First-principles data

[r2SCAN+rVV10] Au4Sr5Te3 [P-3m1]: formation energy per atom = -1.35 eV per atom
[r2SCAN] sodium lutetium fluoride [Cmc21]: formation energy per atom = -3.83 eV per atom
[r2SCAN] In4CaP4 [P-3m1]: formation energy per atom = -0.57 eV per atom
[r2SCAN+rVV10] TlGeH [P-3m1]: formation energy per atom = 0.22 eV per atom
[PBEsol] Li2Y3O5 [C2/m]: formation energy per atom = -2.93 eV per atom
[r2SCAN+rVV10] CaAl2P2 [R-3m]: formation energy per atom = -0.88 eV per atom
[r2SCAN] Re3B2C [P3m1]: formation energy per atom = -0.25 eV per atom
[r2SCAN+rVV10] TlLaSnCl6 [P3]: formation energy per atom = -1.96 eV per atom
[r2SCAN+rVV10] bismuthyl nitrate [Cm]: formation energy per atom = -0.70 eV per atom
[HSE06] rhombohedral perovskite potassium niobate: formation energy per atom = -2.60 eV per atom [expt.: KNbO3 (orthorhombic perovskite, Amm2): formation enthalpy = -1336 kJ/mol (powder, 298 K, oxide melt solution calorimetry with thermochemical cycle)]
[r2SCAN+rVV10] tetragonal PTO: formation energy per atom = -2.60 eV per atom [expt.: formation enthalpy = -1191 kJ/mol, or -2.468 eV/atom (single crystal, 298 K, Knudsen effusion mass spectrometry with DSC heat capacities)]
[r2SCAN] Na7CdPb [F222]: formation energy per atom = -0.08 eV per atom